DFT results

WMoSe4 in Pmmn, -4.5% uniaxial strain along [001] by PBE+D3(BJ) (remark: without LO-TO splitting) → ω_max(Γ) 343 cm⁻¹
HfZrSi2 in No. 26 by PET-OMAD-S (machine-learned potential) → volume 17.0 Å3/atom
rhombohedral CsGeI3 by HSE06@PBE → theoretical band-gap energy 1.30 eV; vs expt.: band gap = 1.6 eV
Sn5S2Te3 in I4/mmm by HSEsol → theoretical band-gap energy 0.00 eV
MgCdZn2S4 in No. 156 by PBE → bulk elastic modulus 61 GPa
Cd5ZnS6 in No. 146 by PBE → electron band mass 0.14 mₑ
HfSnO4 in No. 65, +0.8% isotropic strain within the (100) plane by PBE → length of lattice vector a 6.824 Å, unit-cell parameter b 6.952 Å, c-axis lattice parameter 3.248 Å, density 7.784 g/cm³, mean NN distance 2.100 Å, distance from tin to the closest atom in its first coordination shell 2.096 Å
ZrTi2VC4 in No. 47, -3.6% isotropic strain within the (001) plane by vdW-DF-cx → volume 9.9 Å3/atom
TiSiC2 in No. 160 by PET-OMAD-S (machine-learned potential) → Hill-averaged shear modulus G_H 69.55 GPa, E_VRH 184.8 GPa, elastic tensor component C11 319.5 GPa, elastic tensor component C12 105.4 GPa, elastic tensor component C13 105.4 GPa, elastic tensor component C33 346.2 GPa
W7Fe6B8 in No. 10 by PBE → maximum local spin moment 1.340 μ_B
tetragonal PbTiO3 in P4mm by GLLB-SC → theoretical band-gap energy 3.44 eV
LaYO3 in No. 156, +1.2% isotropic strain within the (0001) plane by PBE → softest optical mode frequency at q = 0 (negative if unstable) 112.5 cm⁻¹, ⟨ε_∞⟩ 4.627, static refractive index n(0) averaged over directions 2.151, birefringence Δn (n_e − n_o) -0.036
ZrNbSi4 in No. 12 by SevenNet-0 (machine-learned potential) → bulk elastic modulus 145 GPa
Li2BaTa2O7 in No. 139 by LDA → theoretical min. direct gap 2.469 eV
Sn3PbS2Se2, ultrathin sheet, +0.75% in-plane biaxial strain by PBE0@PBE → theoretical min. direct gap 2.358 eV
Ta2NbW3 in No. 65, +2% isotropic strain within the (001) plane by PBE → density of electronic states g(E) within roughly 0.2 eV on either side of the Fermi level 0.719 states/eV per atom
SnO in No. 31, +1% isotropic strain within the (010) plane by PBE+D3(BJ) → softest optical mode frequency at q = 0 (negative if unstable) 95.28 cm⁻¹, ⟨ε_∞⟩ 7.322, static refractive index n(0) averaged over directions 2.706; vs expt.: unstrained SnO (P4/nmm): refractive index = 2.78 (at 589 nm)
WMo4S10 in Cm, +1% biaxial strain in the (100) plane by PET-OMat-S+D3(BJ) (machine-learned potential) → volume 17.7 Å3/atom
Ti3Mn in Cmmm by PBEsol → density of electronic states g(E) within roughly 0.2 eV on either side of the Fermi level 1.483 states/eV per atom, mean Fermi speed 2.245 10⁵ m/s
GaBAs2 in No. 115 by r2SCAN → length of lattice vector a 3.661 Å, c-axis lattice parameter 5.364 Å, density 5.322 g/cm³, mean NN distance 2.217 Å
LiHNb2O6 in No. 146, pressurized to 1.5 GPa by PBE0@PBE → theoretical band-gap energy 5.58 eV
ZrSiS in No. 129, -1.2% isotropic strain within the (001) plane by PBEsol (remark: without LO-TO splitting) → ω_max(Γ) 388 cm⁻¹; vs expt.: unstrained ZrSiS (tetragonal PbFCl-type, P4/nmm): highest zone-centre phonon = 347 cm⁻¹ (single crystal, 300 K, Raman spectroscopy)
gray tin (Sn) by MS2 → volume 34.6 Å3/atom; vs expt.: volume = 34.19 Å³/atom (diffraction)
Ga3Te2S in No. 156, P3m1 site ordering, fraction of unlike pairs = 33% by PBEsol → volume 22.0 Å3/atom
GeZrO3 in No. 38 by PBE → theoretical min. direct gap 3.042 eV
ErTiFe11 in No. 44 by PBE → volume 12.9 Å3/atom
CoPd3Cu2Sn6 in No. 164 by PBEsol → density 9.024 g/cm³, mean NN distance 2.614 Å, length of lattice vector a 4.048 Å, c-axis lattice parameter 15.79 Å, mean distance between the palladium site and the 8 closest atoms 2.719 Å
AgIn in C2/m, -1.2% biaxial strain in the (001) plane by r2SCAN → volume 20.7 Å3/atom
Mg6Zn2CN in No. 123 by PET-OMat-S (machine-learned potential) (remark: without LO-TO splitting) → ω_max(Γ) 587 cm⁻¹
Pt3Pd in No. 65, +1% axial strain in the [100] direction by EAM (force field) → volume 14.9 Å3/atom
InTe, sheet, +2% biaxial strain in its plane by GLLB-SC → electron band mass 0.16 mₑ
alpha-quartz SiO2 in P3221, at 5 GPa by PBE+D3(BJ) (remark: doubtful) → directional harmonic mean hole mass ⟨1/m_h*⟩⁻¹ 3.192 mₑ